{"compound": "K2O4PTl", "space_group": "Imm2", "system": "(001) biaxial strain, ε = -1.5%", "method": "HSE06+BSE", "exciton binding energy (lowest direct state) [eV]": 0.889, "lowest bright exciton energy [eV]": 4.146, "n_BSE(589 nm)": 1.947}
{"compound": "magnesium orthogermanate (Mg2GeO4)", "space_group": "I-42d", "method": "SevenNet-l3i5 (machine-learned potential)", "bulk modulus [GPa]": 94, "measured": "Mg2GeO4 (phase not stated): bulk modulus 179 GPa"}
{"compound": "indium tungsten oxide In6WO12", "space_group": "R-3", "system": "+3.6% axial strain in the [0001] direction", "method": "TPSS", "CBM effective mass [m0]": 0.23}
{"compound": "zinc gallium tin oxide ZnGa2SnO6", "space_group": "R3", "system": "+3% axial strain in the [11-20] direction", "method": "r2SCAN", "cell volume per atom [Å3/atom]": 11}
{"compound": "VPt3", "space_group": "P63/mmc", "method": "HSE06", "cell volume per atom [Å3/atom]": 15, "measured": "VPt3 (Pm-3m): volume 14.59 Å³/atom (diffraction)"}
{"compound": "HfPdCuIn intermetallic", "space_group": "F-43m", "method": "r2SCAN", "formation energy [eV atom⁻¹]": -0.5}
{"compound": "MnGaSn", "space_group": "I4/mmm", "system": "spins ferromagnetic", "method": "PBEsol", "net magnetization [Bohr magnetons per atom]": 0.7}
{"compound": "TaWNiAl intermetallic", "space_group": "F-43m", "method": "WC", "N(E) within ~0.2 eV of EF [states/eV per atom]": 0.720, "average vF [10⁵ m/s]": 2.031}